| Crystal | Space group | System | Theory | Remark | Result | measured |
|---|---|---|---|---|---|---|
| In7GaP2As6 | Pmm2 | -1% biaxial strain in the (001) plane | PBEsol | - | elastic strain energy 1.423 meV atom⁻¹; average in-plane stress (tensile positive) -0.837 GPa | - |
| CrTi3P4 | P2/m | - | HSE06 | not the ground state | theoretical bandgap energy 0.00 eV | - |
| scheelite-type CaMoO4 | - | - | DD-r²SCANH | - | theoretical bandgap energy 5.83 eV | band gap = 3.87 eV (powder, optical band gap) |
| tetragonal FePt6Ni | P4/mmm | +4.5% (001) biaxial strain, out-of-plane dimension fixed | EAM (force field) | - | elastic strain energy 92.84 meV atom⁻¹; average in-plane stress (tensile positive) 21.18 GPa | - |
| tetragonal CaMnSb2 | P4/nmm | biaxial ε∥ = +3%, (001) plane | HSE06 | doubtful: so small a gap may close between the k-points | theoretical bandgap energy 0.05 eV | - |
| orthorhombic TaCoIrNi | Pmmm | - | PBEsol | - | bulk elastic modulus 284 GPa | - |
| Ca5Pt4 | C2/m | - | PBEsol | doubtful: the k-mesh, or the interpolation on it, may be too coarse | density of states N(E) averaged over approximately EF ± 0.2 eV 0.287 states/eV per atom | - |
| tetragonal LaZnAlGaPb | P4mm | - | r2SCAN | - | average volume per atom 22.9 Å³ per atom | - |
| cubic Pb2AlNbO6 | Fm-3m | - | LDA | - | directionally averaged hole effective mass (harmonic mean) 0.419 m₀ | - |
| hexagonal VCo3 | P63/mmc | biaxial ε∥ = -3%, (0001) plane | PET-OMat-S (machine-learned potential) | - | elastic strain energy 32.84 meV atom⁻¹; average in-plane stress (tensile positive) -17.32 GPa | - |
| YF3 | Pmmn | - | PBEsol | - | ρ 5.272 g/cm^3; ⟨dNN⟩ 2.311 Å; lattice constant a 3.680 Å; cell length b 4.830 Å; lattice constant c 5.172 Å; mean Y-site bond distance (CN = 10) 2.388 Å | YF3 (orthorhombic YF3 type, Pnma): density = 5.069 g/cm³ (X-ray density, X-ray diffraction) |
| Cs2LiMnI6 | P-3m1 | - | r2SCAN | - | lattice constant a 8.123 Å; lattice constant c 7.023 Å; ρ 4.506 g/cm^3; ⟨dNN⟩ 3.084 Å | - |
| tetragonal BAl4N2P3 | I-4m2 | - | MACE-MPA-0 (machine-learned potential) | - | lowest optical phonon frequency at Γ (imaginary shown as negative) 109.0 cm^-1 | - |
| orthorhombic ordered Mg1.5Zn0.5Au | Cmmm | under uniaxial strain of -3% in the [010] direction | PBEsol | - | elastic strain energy 4.305 meV atom⁻¹; uniaxial stress (+ tensile, − compressive) -2.673 GPa | - |
| CdZrSi2O7 | C2 | -3% uniaxial strain along [100] | HSE06 | - | average volume per atom 12.2 Å³ per atom | - |
| cubic SrPtF6 | Fm-3m | biaxial ε∥ = +4.5%, (001) plane | r2SCAN | doubtful | electron effective mass m* 1.94 m₀ | - |
| double perovskite Sr2AlTaO6 | Fm-3m | under uniaxial strain of +1% in the [110] direction | HSE06+BSE | - | ground-state direct-exciton binding energy 0.718 eV; R(589 nm) 13.85 %; n(589 nm) 2.186 | - |
| trigonal RbCrTe2O8 | P-3 | - | PBEsol | - | highest spin magnetic moment among all atomic sites 2.579 μ_B | - |
| tetragonal ordered Si0.125Ge0.875 | P-4m2 | 3 GPa | HSE06 | - | theoretical minimum direct energy gap 1.030 eV | - |
| Be3HgS4 | P-43m | - | HSE06 | - | elastic tensor component C44 51.28 GPa; Poisson's ratio (Hill) 0.287; longitudinal wave speed cL in a polycrystal 5.741 km/s; transverse acoustic velocity vT in polycrystalline form 3.137 km/s; θD from the mean sound velocity 405.9 K | - |
| monoclinic Cu4ZnCdGe2S2Se6 | Cm | 4.5 GPa | CAM-B3LYP | - | theoretical minimum direct energy gap 3.917 eV | - |
| monoclinic Ga2AlP3 | Cm | - | WC | doubtful | electron effective mass m* 0.27 m₀ | - |
| PdCuZn4 | C2/m | - | HSE06 | - | density of states N(E) averaged over approximately EF ± 0.2 eV 0.223 states/eV per atom | - |
| orthorhombic RuAs4 | C2221 | - | PBEsol | - | average volume per atom 18.7 Å³ per atom | - |
| wurtzite CdTe | P63mc | strained +3.6% in shear between [11-20] and [1-100] | PBEsol | - | theoretical minimum direct energy gap 0.639 eV | CdTe (P63mc): band gap = 1.47 eV (film, UV-Vis absorption) |
| Nb2SnO6 | C2/c | - | MACE-MPA-0 (machine-learned potential) | - | formation enthalpy -2.47 eV per atom | - |
| triclinic MnWCr10 | P-1 | - | PBEsol | - | bulk elastic modulus 285 GPa | - |
| monoclinic InB5P3As3 | Cm | strained +1.5% in shear between [100] and [010] | BEEF-vdW | - | density of states N(E) averaged over approximately EF ± 0.4 eV 0.121 states/eV per atom; elastic strain energy 0.841 meV atom⁻¹; shear stress τ 1.212 GPa | - |
| cubic Pt7Al | Fm-3m | - | SCAN+rVV10 | - | theoretical bandgap energy 0.00 eV | - |
| orthorhombic Mg6Rh8ZnCd | Cmmm | - | MACE-MPA-0 (machine-learned potential) | - | average volume per atom 15.4 Å³ per atom | - |
| orthorhombic V3MnIr4 | Cmmm | - | PET-OMat-S (machine-learned potential) | - | Hill shear modulus 120.4 GPa; Young's modulus (Voigt–Reuss–Hill average) 303.1 GPa; Poisson's ratio (Hill) 0.259; longitudinal wave speed cL in a polycrystal 4.997 km/s; transverse acoustic velocity vT in polycrystalline form 2.850 km/s; θD from the mean sound velocity 394.3 K | - |
| Pd6CoAl2 | Fmmm | +1% biaxial strain in the (001) plane | r2SCAN | doubtful: the cells may be in different spin or electronic states, so their differences needn't come from the stated change | magnetic moment 0.27 μB/atom | - |